Calculated properties

PbZnSeTe [Pmm2] (on the lattice of CdZnSeTe) was studied in PBE+D3(BJ), where its calculated band gap equals 0.00 eV.

Within B3PW91, PbSSnTe [R3m] (at p = 1 GPa) (remark: doubtful: the step to a band edge, which was taken from another method's bands, may not hold here) is found to have a calculated band gap of 0.85 eV.

Zn3Al2SnO8 [Cm] (on the lattice of Cd3Al2SnO8) was studied in AM05, where its calculated band gap equals 1.28 eV.

In the lab, O2Ti (Pbcn) shows a band gap of 3.18 eV (powder, nanostructure, valence-loss EELS and UV-VIS diffuse reflectance). alpha-PbO2-type O2Ti (-1% strain applied along the [001] axis) was studied in GFN1-xTB (tight binding), where its calculated band gap equals 2.05 eV.

Within PBE0, Al2CdO6Sn [P-3m1] (biaxial ε_∥ = -1.5%, (0001) plane) is found to have a calculated band gap of 1.34 eV.

A sheet of HgPSe2S was studied in PW91, where its calculated band gap equals 1.48 eV.

ordered HgSe0.5Te0.5 [P3m1] (in the unit cell of Cd2SeTe) was studied in TASK, where its calculated band gap equals 0.00 eV.

InLi4O6V [Cm] (biaxial ε_∥ = +1%, (001) plane) was studied in GW (G0W0@PBE), where its calculated band gap equals 5.17 eV.